{"compound": "Ta₂LiKO₆", "space_group": "R3m, #160", "method": "SevenNet-0 (machine-learned potential)", "lowest zone-centre optic mode frequency (negative when imaginary) [cm⁻¹]": -222.5}
{"compound": "GaInP₂", "space_group": "P3m1, #156", "system": "ε_[0001] = +2%, uniaxial", "method": "DFT-r2SCAN", "average volume per atom [Å³ per atom]": 23.2}
{"compound": "rock-salt thorium monosulphide", "method": "DFT-r2SCAN", "average volume per atom [Å³ per atom]": 23.4, "measured": "volume 22.93 Å³/atom (diffraction)"}
{"compound": "CuMgSe2", "space_group": "R3m", "system": "-1% uniaxial strain along [0001]", "method": "DFT-r2SCAN", "DOS within ~0.2 eV of EF [states/eV per atom]": 0.591, "Fermi velocity averaged over the Fermi surface [10⁵ m/s]": 3.577}
{"compound": "Ru₆MoNb", "space_group": "P4/mmm, #123", "method": "PW91", "remark": "without LO-TO splitting", "highest phonon wavenumber at q = 0 (without LO–TO splitting) [cm⁻¹]": 204}
{"compound": "Zn₂Cd₃Mg₃S₈", "space_group": "C2/m, #12", "system": "external pressure of 4.5 GPa", "method": "vdW-DF-cx", "mh* (harmonic average over directions) [m_e]": 0.517}
{"compound": "SnTiSr₂O₆", "space_group": "I4/m, #87", "system": "external pressure of 4 GPa", "method": "DFT-PBE", "static relative permittivity": 30.1}
{"compound": "GaIn₂S₃", "space_group": "Immm, #71", "method": "DFT-r2SCAN", "ΔEf [eV atom⁻¹]": -0.50}
{"compound": "InAlPSb", "space_group": "Pmm2", "system": "-1.2% uniaxial strain along [001]", "method": "GW (G₀W₀@PBE)", "calculated band gap [eV]": 0.71}
{"compound": "NbHfCSi", "space_group": "R3m, #160", "method": "PET-OMAD-S (machine-learned potential)", "lowest zone-centre optic mode frequency (negative when imaginary) [cm⁻¹]": 131.1}
{"compound": "TiNbGe₂", "space_group": "Cmmm, #65", "method": "vdW-DF-C09", "ΔEf [eV atom⁻¹]": -0.40}
{"compound": "Bi₄Mg₄YbCa", "space_group": "C2/m, #12", "method": "SevenNet-0 (machine-learned potential)", "ΔEf [eV atom⁻¹]": -0.53}